First-principles data

crystal	space group	system	theory	remark	result	measured
hexagonal Ba-Rh-Ga compound BaRh3Ga2	P6/mmm	-	r2SCAN	-	phonon-limited electrical resistivity at 300 K in the lowest-resistivity direction 5.88 micro-ohm cm; maximum-to-minimum directional resistivity ratio 5.42; phonon contribution to the resistivity at 77 K (Ziman formula, r2SCAN meta-GGA) 2.46 micro-ohm cm; phonon-limited temperature coefficient of resistivity α (r2SCAN, 300 K) 0.350 % per K; r2SCAN Drude scattering time τ at 300 K 14.0 fs; ħω_p (r²SCAN) 5.21 eV	-
cubic BaTiO3	Pm-3m	(210) surface	r2SCAN	-	surface energy γ 1.09 J m-2	-
rhombohedral Nb3SbTe13Ti3	R3m	temperature: 600, bands: hse06, carriers: holes, doping: 21	strained cells' levels (r²SCAN, without spin-orbit coupling)	-	deformation potential E_def of the valence band 1.0 eV	-
rhombohedral V-Cr-Mn-Al compound VCr2MnAl	R3m	-	HSE06	-	calculated minimum direct band gap 0.55 eV	-
tetragonal Mg-Ni-Ga compound Mg2Ni9Ga8	I4/m	-	r2SCAN	-	density 7.81 g/cm³; energy relative to competing phases 44 meV/atom; cohesive energy per atom 3.92 eV per atom; D(EF) 0.46 per eV per atom	-
monoclinic SrPtH4 (strontium platinum hydride)	C2/c	-	r²SCAN+rVV10	-	ΔHf -0.62 eV per atom	-
monoclinic CsGa6Sb7 (cesium gallium antimonide)	P21	-	HSE06	-	calculated energy band gap 1.01 eV	-
CsTlCu2Ge2Se6	P4cc	-	HSE06	-	ΔHf -0.51 eV per atom	-
orthorhombic Ga4BiSb3 (gallium bismuth antimonide)	Pmn21	(010)-oriented surface	r2SCAN	-	ionization potential (IP) 4.41 eV	-
tetragonal ScTi4N5 (scandium titanium nitride)	I4/m	spin-orbit: if heavy	r2SCAN	-	logarithmic moment ω_log of the Eliashberg spectral function at the r2SCAN level, after any spin-orbit correction 34.3 meV; defect-free London length λL calculated with r2SCAN, including the spin-orbit correction if any 41 nm; clean-limit coherence length (r2SCAN, with any SOC correction) 49 nm; spread of the SC gap Δ(k) over the FS (r2SCAN, incl. any SOC correction) 39 %; product λ⟨ω²⟩ of EPC constant and mean square phonon frequency in r2SCAN, with any SOC correction 1260 meV²	-
trigonal Na3O18Sb3Te2W	P321	-	r²SCAN+rVV10	-	ΔHf -1.69 eV per atom	-
cubic Mn-Fe-Co-Ga compound Mn3Fe4Co8Ga	Pm-3m	-	r2SCAN	-	magnetic moment 2.03 μB/atom	-
wurtzite ClLi	-	-	r2SCAN	-	ΔHf -2.07 eV per atom	ClLi (Fm-3m): formation enthalpy = -409 kJ/mol, or -2.12 eV/atom (298 K, thermochemical tables)
NaNbSiO5	P21/c	-	HSE06	-	calculated minimum direct band gap 5.02 eV; calculated electronic band gap Eg with SOC included 5.01 eV	-
Ta3H2	Cccm	-	r²SCAN+rVV10	-	width of the photon-energy range with indefinite permittivity 0.00 eV; metric chroma (C*) 3; CIELAB lightness 77; a* (redness/greenness) 0.00; CIE 1976 colour parameter b* 3; lowest plasma energy Ep over electric-field directions 4.63 eV	-
hexagonal BaCeN2 (barium cerium nitride)	P63/mmc	-	r2SCAN	-	modulus of rigidity 44 GPa; elastic modulus (E) 116 GPa	-
monoclinic NaVCl6 (sodium vanadium chloride)	C2/c	(101)-oriented surface	r²SCAN+rVV10	perhaps lowered by a distortion	surface energy γ 0.20 J m-2	-
chalcopyrite BeSiN2	I-42d	-	time-dependent r²SCAN	-	energy of the dominant peak in the electron energy-loss spectrum from time-dependent DFT 24.7 eV	-
trigonal LaAgHf2N4 (lanthanum silver hafnium nitride)	P-3m1	-	r2SCAN	-	density 9.33 g/cm³; energy relative to competing phases 210 meV/atom; cohesive energy per atom 6.20 eV per atom	-
orthorhombic Rb2BeSnTe4 (rubidium beryllium tin telluride)	Fddd	(001)-oriented surface	r²SCAN+rVV10	-	surface energy γ 0.15 J m-2	-
monoclinic CHf4N2	C2/m	-	r2SCAN	-	ΔHf -1.38 eV per atom	-
Rb2KBi3O9	P4/mmm	-	r2SCAN	-	modulus of rigidity 81 GPa; elastic modulus (E) 194 GPa	-
tetragonal CuAlTe2 (copper aluminum telluride)	P-4m2	(100)-oriented surface	r2SCAN	-	surface energy γ 0.41 J m-2	-
trigonal Cs2O3Se	P-3m1	-	r2SCAN	-	ΔHf -1.59 eV per atom	-